1. H6Si2O (space group P21): r2SCAN+D3 ΔEf -0.46 eV/atom
2. Li₄BeTeBr₄ (space group P3m1): HSE06 theoretical band gap 3.94 eV
3. La₂Th₄Pb₂C (space group I4/mmm): r2SCAN+rVV10 volume per atom 28.5 Å³/atom
4. AlB2-type TaB₂ (space group P6/mmm), compare: mixture: RPBE volume calculated with the RPBE functional 9.35 Å³/atom, energy of formation E_f at the RPBE level -0.634 eV/atom [experiment: volume = 8.81 Å³/atom (diffraction), formation enthalpy = -209.2 kJ/mol, or -0.7227 eV/atom (hexagonal, 298 K)]
5. KFeF₄ (space group Cmcm): r2SCAN linear response, mean field linear-response MFA antiferromagnetic transition temperature T_N 449 K
6. Fr3CrF5 (space group P4/mbm): r2SCAN+U (remark: the magnetic order is undecided) site magnetic moment (max.) 3.09 μB, magnetization 0.22 T, min(E_non-FM) − EFM 0.0 meV per magnetic atom
7. SiO₂ (space group I222): GGA-PBE volume per atom 11.9 Å³/atom [experiment: SiO2 (P3121): volume = 12.56 Å³/atom (diffraction)]
8. Y₂ScPt₃ (space group Pnma): r²SCAN magnetization M 0.00 μB/atom
9. Rb₂PbThF₈ (space group Pm): r²SCAN density 5.80 g/cm³, atomisation energy per atom 4.93 eV/atom
10. NbBe₃ (space group R3̄m), compare: elements: LDA V_LDA 10.05 Å³/atom, E_f (LDA) -0.215 eV/atom
11. TlBi (space group P4/mmm): r²SCAN density 10.79 g/cm³, atomisation energy per atom 2.16 eV/atom, DOS at the Fermi level 0.519 per eV per atom
12. VMn4B2P (space group I4/mcm): r²SCAN site magnetic moment (max.) 2.45 μB, magnetization 1.17 T, unsigned degree of spin polarisation at EF 35 %
13. Eu₂RuRh₄B₄ (space group Fmmm): r²SCAN volume per atom 13.9 Å³/atom
14. La2AgInSe3S2 (space group Cmc21): r2SCAN+rVV10 bulk modulus B0 74 GPa
15. Na2LiPt3 (space group P63/mmc): GGA-PBE volume per atom 17.8 Å³/atom
16. SrFeO₄ (space group I4₁/a): r2SCAN+U+rVV10 density 4.24 g/cm³, E_hull (compound itself excluded from the hull) 245 meV per atom
17. L10 VIr (space group P4/mmm): GGA-PBE magnetization M 0.00 μB/atom
18. La₂IBr₂ (space group C2/m): HSE06 theoretical min. direct gap 0.83 eV
19. Hf9TiIr3Si (space group P63/mmc): the learned potential PET-MAD, at its own relaxed structure and not DFT's equilibrium volume predicted by a machine-learned interatomic potential 19.22 Å³/atom, ML-potential energy of formation for structures optimised with the same potential -0.629 eV/atom, MLIP energy above competing phases (MLIP-relaxed structures) 72 meV per atom
20. CaMg2Sb2 (space group P-3m1): HSE06 magnetization M 0.00 μB/atom
21. CrSO₄ (space group C2/c): r2SCAN+rVV10 site magnetic moment (max.) 3.11 μB, magnetization 0.00 T, min(E_non-FM) − EFM -7 meV per magnetic atom
22. Mn₂CrTi₂N₅ (space group R3m): r2SCAN+rVV10 (remark: the magnetic order is undecided) site magnetic moment (max.) 3.43 μB, magnetization 0.00 T
23. TlGaSe2 (space group I-4m2): HSEsol theoretical min. direct gap 1.70 eV, density 7.08 g/cm³ [experiment: TlGaSe2 (C2/c): density = 6.4 g/cm³]
24. Rh₄GeTe₇ (space group R3): optB86b-vdW density 8.63 g/cm³, DOS at the Fermi level 0.57 per eV per atom
25. LiFe7N2 (space group I4/mmm): r²SCAN ΔEf -0.10 eV/atom
26. Zr₂V₃Si₄ (space group P2₁/c): r²SCAN volume per atom 14.9 Å³/atom
27. antiperovskite Sc₃InB: r²SCAN magnetization M 0.00 μB/atom
28. Sr₂MgO₂Cl₂ (space group I4/mmm): r2SCAN+rVV10 ΔEf -2.99 eV/atom
29. Ni₄S₃ (space group P3̄m1): the learned potential PET-OMATPES, at its own relaxed structure and not DFT's equilibrium volume predicted by a machine-learned interatomic potential 14.62 Å³/atom, ML-potential energy of formation for structures optimised with the same potential -0.303 eV/atom, MLIP energy above competing phases (MLIP-relaxed structures) 125 meV per atom
30. ZrS2 (space group P-3m1): DD-r2SCANH with spin-orbit coupling theoretical band gap 1.52 eV [experiment: band gap = 1.68 eV (1T octahedral layered)]
31. La₂CuNiO₆ (space group P2₁/c): r²SCAN magnetization M 0.06 μB/atom
32. BaIn2P2 (space group P63/mmc): HSE06 theoretical min. direct gap 0.71 eV